ScAlCO (#156) by r2SCAN -> calculated band gap 1.46 eV
LiN3 (C2/m) by r2SCAN+rVV10 -> calculated band gap 4.14 eV
LuGaI (P-3m1) by r2SCAN+rVV10 -> calculated band gap 0.00 eV
lanthanum gallium silicate (La3Ga5SiO14) (#143) by HSE06 -> calculated band gap 5.54 eV
lithium triniobate (LiNb3O8) (#189) by HSE06 -> calculated band gap 3.11 eV [measured: LiNb3O8 (P21/c): band gap = 3.89 eV (powder, optical absorption edge)]
CaAgP (P63/mmc) by HSE06 -> calculated band gap 0.79 eV
lanthanum titanium niobium oxide (LaTiNbO6) (#8) by HSE06 -> calculated band gap 4.84 eV
La-Ni-Pb compound LaNiPb (#187) by r2SCAN -> calculated band gap 0.00 eV